Simulation summary

| compound | space group | theory | remark | result | experiment |
|---|---|---|---|---|---|
| FeV2O6 | Pnnm | r²SCAN | - | largest atom-resolved magnetic moment 3.67 μB; volume magnetization μ_0M 0.52 T; absolute spin polarisation at the Fermi level 100 %; magnetic energy difference ΔE = E_other − E_FM (lowest-energy other order) 7 meV per magnetic atom | - |
| monoclinic Fe3NNa2O4 | P2_1 | r²SCAN | - | largest atom-resolved magnetic moment 3.51 μB; volume magnetization μ_0M 0.00 T; magnetic energy difference ΔE = E_other − E_FM (lowest-energy other order) -552.9 meV per magnetic atom | - |
| monoclinic Cr5Cs12F7O16 | C2 | r2SCAN+U | the magnetic order is undecided | largest atom-resolved magnetic moment 2.42 μB; volume magnetization μ_0M 0.04 T; magnetic energy difference ΔE = E_other − E_FM (lowest-energy other order) 0.0 meV per magnetic atom | - |
| monoclinic CrMn3S5Zn | C2 | r²SCAN | - | largest atom-resolved magnetic moment 4.13 μB; volume magnetization μ_0M 0.00 T; magnetic energy difference ΔE = E_other − E_FM (lowest-energy other order) -148 meV per magnetic atom | - |
| trigonal ClSeV | P-3m1 | r2SCAN+rVV10 | the magnetic order is undecided | largest atom-resolved magnetic moment 1.83 μB; volume magnetization μ_0M 0.00 T; magnetic energy difference ΔE = E_other − E_FM (lowest-energy other order) 0.0 meV per magnetic atom | - |
| monoclinic CoFe3Li2O6 | C2/m | r2SCAN+U | - | largest atom-resolved magnetic moment 3.97 μB | - |
| rhombohedral Ca2CrO6Os | R-3 | r2SCAN+U | - | largest atom-resolved magnetic moment 2.28 μB; volume magnetization μ_0M 0.00 T; magnetic energy difference ΔE = E_other − E_FM (lowest-energy other order) -173.1 meV per magnetic atom | - |
| Eu2CrTaO6 | Fm-3m | r2SCAN+U | - | largest atom-resolved magnetic moment 6.79 μB; volume magnetization μ_0M 1.05 T; absolute spin polarisation at the Fermi level 100 %; magnetic energy difference ΔE = E_other − E_FM (lowest-energy other order) -47 meV per magnetic atom | - |
| rhombohedral CrO2V | R-3m | r²SCAN | - | largest atom-resolved magnetic moment 2.87 μB; volume magnetization μ_0M 0.00 T; absolute spin polarisation at the Fermi level 0.0 %; magnetic energy difference ΔE = E_other − E_FM (lowest-energy other order) -227 meV per magnetic atom | - |
| Cu3Mn4ZrO12 | Im-3 | r²SCAN | - | largest atom-resolved magnetic moment 2.90 μB; volume magnetization μ_0M 0.68 T; absolute spin polarisation at the Fermi level 100 % | - |
| tetragonal GeMnTe2 | P4/nmm | r2SCAN+rVV10 | - | largest atom-resolved magnetic moment 4.13 μB; volume magnetization μ_0M 0.00 T; magnetic energy difference ΔE = E_other − E_FM (lowest-energy other order) -406 meV per magnetic atom | - |
| cubic F6NiPdTl2 | Fm-3m | r2SCAN+U | - | largest atom-resolved magnetic moment 1.70 μB; volume magnetization μ_0M 0.00 T | - |
| Mn2Pt | I4/mmm | r²SCAN | - | largest atom-resolved magnetic moment 3.95 μB; volume magnetization μ_0M 0.00 T; absolute spin polarisation at the Fermi level 0.0 %; magnetic energy difference ΔE = E_other − E_FM (lowest-energy other order) -306.3 meV per magnetic atom | - |
| rhombohedral FeINa2O6 | R3 | r²SCAN | - | largest atom-resolved magnetic moment 3.89 μB; volume magnetization μ_0M 0.00 T; magnetic energy difference ΔE = E_other − E_FM (lowest-energy other order) -9 meV per magnetic atom | - |
| tetragonal Co4Cr2GeTe | P4/mmm | GGA-PBE | - | largest atom-resolved magnetic moment 2.82 μB; volume magnetization μ_0M 1.13 T; absolute spin polarisation at the Fermi level 77 %; magnetic energy difference ΔE = E_other − E_FM (lowest-energy other order) 47 meV per magnetic atom | - |
| monoclinic Cu2F10Ni2Pd | P2_1/c | r2SCAN+U | - | largest atom-resolved magnetic moment 1.73 μB; volume magnetization μ_0M 0.00 T; magnetic energy difference ΔE = E_other − E_FM (lowest-energy other order) -35 meV per magnetic atom | - |
| monoclinic Mn7NiO12 | C2/c | r2SCAN+U | - | largest atom-resolved magnetic moment 3.41 μB; volume magnetization μ_0M 1.40 T; magnetic energy difference ΔE = E_other − E_FM (lowest-energy other order) -6 meV per magnetic atom | - |
| rhombohedral Ni3O6Te | R-3 | r2SCAN+U | - | largest atom-resolved magnetic moment 1.72 μB; volume magnetization μ_0M 0.00 T; magnetic energy difference ΔE = E_other − E_FM (lowest-energy other order) -7 meV per magnetic atom | Ni3O6Te (R3): ordered moment 2.03 μB (for Ni, neutron powder diffraction) |
| rhombohedral Pa4S4SeV | R3m | r²SCAN | the magnetic order is undecided | largest atom-resolved magnetic moment 2.24 μB; volume magnetization μ_0M 0.06 T; absolute spin polarisation at the Fermi level 55 % | - |
| KUOsO6 | F-43m | r2SCAN+U | - | largest atom-resolved magnetic moment 1.17 μB; volume magnetization μ_0M 0.00 T; magnetic energy difference ΔE = E_other − E_FM (lowest-energy other order) -110 meV per magnetic atom | - |
| rhombohedral Ni2O6RuSc | R3 | r2SCAN+U | the magnetic order is undecided | largest atom-resolved magnetic moment 1.62 μB | - |
| tetragonal BrFeO3Sr2 | P4/nmm | r2SCAN+U+rVV10 | - | largest atom-resolved magnetic moment 3.76 μB; volume magnetization μ_0M 0.00 T; magnetic energy difference ΔE = E_other − E_FM (lowest-energy other order) -186 meV per magnetic atom | - |
| Fe3Rh | P4/mmm | r²SCAN | - | largest atom-resolved magnetic moment 3.13 μB; volume magnetization μ_0M 2.22 T; absolute spin polarisation at the Fermi level 35 %; magnetic energy difference ΔE = E_other − E_FM (lowest-energy other order) 153 meV per magnetic atom | Fe0.75Rh0.25 (alloy): saturation moment per atom 2.39 μB (0 K) |
| tetragonal Fe2PRh | I-4 | r²SCAN | - | largest atom-resolved magnetic moment 2.68 μB; volume magnetization μ_0M 1.25 T; absolute spin polarisation at the Fermi level 33 %; magnetic energy difference ΔE = E_other − E_FM (lowest-energy other order) 23.3 meV per magnetic atom | - |